DFT results

HgLi in Pm-3m, at the lattice parameters of LiMg by PBEsol -> bulk elastic modulus 19 GPa
platinum in Fm-3m by EAM (force field) -> bulk elastic modulus 280 GPa [observed: bulk modulus 278.3 GPa (300 K)]
GaAlTe3 in C2/m by PET-MAD-S 1.6 (machine-learned potential) -> bulk elastic modulus 48 GPa
Sn4PbGe5 in R3m by MACE-MPA-0 (machine-learned potential) -> bulk elastic modulus 42 GPa
bcc elemental tantalum by LDA -> bulk elastic modulus 220 GPa [observed: bulk modulus 196 GPa (single crystal, 298 K, ultrasonic pulse superposition)]
Al3PAs2 in Cc by PBE -> bulk elastic modulus 72 GPa
CoFe2Ni3Pd2 in Pmm2 by EAM (force field) -> bulk elastic modulus 153 GPa
AgAl7 in R-3m by EAM (force field) -> bulk elastic modulus 84 GPa
AlAs3Ga2 in P3m1, at the lattice parameters of In2AlAs3 by PET-OMat-S (machine-learned potential) -> bulk elastic modulus 28 GPa
magnesium silicon arsenide in R-3m by PET-MAD-S 1.6 (machine-learned potential) -> bulk elastic modulus 76 GPa
Hf2LaO6Rb in P4/mmm by SevenNet-l3i5 (machine-learned potential) -> bulk elastic modulus 164 GPa
rocksalt yttrium monosulphide in Fm-3m by PBEsol -> bulk elastic modulus 104 GPa [observed: bulk modulus 93 GPa (powder, high-pressure energy-dispersive XRD)]
Cu2O4SiZn in P-3m1 by SevenNet-l3i5 (machine-learned potential) -> bulk elastic modulus 151 GPa
BaIK3Se2 in P4/mmm by PET-OMat-S (machine-learned potential) -> bulk elastic modulus 19 GPa
tritin tetranitride in P31c by PBEsol -> bulk elastic modulus 118 GPa [observed: Sn3N4 (γ, spinel, Fd-3m): bulk modulus 149 GPa (equation of state)]
O6SnSr2Zr in Pmm2 by SevenNet-l3i5 (machine-learned potential) -> bulk elastic modulus 134 GPa
BInLi3 in Pm-3m, at the lattice parameters of Sc3BIn by PBE -> bulk elastic modulus 10 GPa
AgTl4 in Im-3m, at 2 GPa by MACE-MPA-0 (machine-learned potential) -> bulk elastic modulus 33 GPa
Cd3MgS2Se2 in P3m1 by RPBE -> bulk elastic modulus 47 GPa
CHf3N3Zr in I4mm by MACE-MPA-0 (machine-learned potential) -> bulk elastic modulus 287 GPa
CCr2Mo2N3 in P3m1 by PET-OMat-S (machine-learned potential) -> bulk elastic modulus 313 GPa
GeSi3 in Cmcm by PBEsol -> bulk elastic modulus 87 GPa
MgPb3 in Pm-3m by TPSS -> bulk elastic modulus 44 GPa
Al2MnReSi2 in P-4m2 by PET-OMat-S (machine-learned potential) (remark: not the ground state) -> bulk elastic modulus 141 GPa
Al2C3Hf8N3 in P-3m1 by MACE-MPA-0 (machine-learned potential) -> bulk elastic modulus 189 GPa
Ca3TiO5 in I4/mcm by MACE-MPA-0 (machine-learned potential) -> bulk elastic modulus 88 GPa
HgTi3 in Pm-3m by LDA -> bulk elastic modulus 139 GPa
Ge2PbSi in Pmm2, at the lattice parameters of SnSiGe2 by MACE-MPA-0 (machine-learned potential) -> bulk elastic modulus 72 GPa
SiGe in Pmna by GFN1-xTB (tight binding) -> bulk elastic modulus 79 GPa
Al4AsP3 in Amm2 by r2SCAN+D4 -> bulk elastic modulus 89 GPa
Cd7S6Se in R3m by Stillinger-Weber (force field) -> bulk elastic modulus 60 GPa
indium(II) telluride in Fm-3m by PBE -> bulk elastic modulus 40 GPa [observed: bulk modulus 69.7 GPa (6-coordinate)]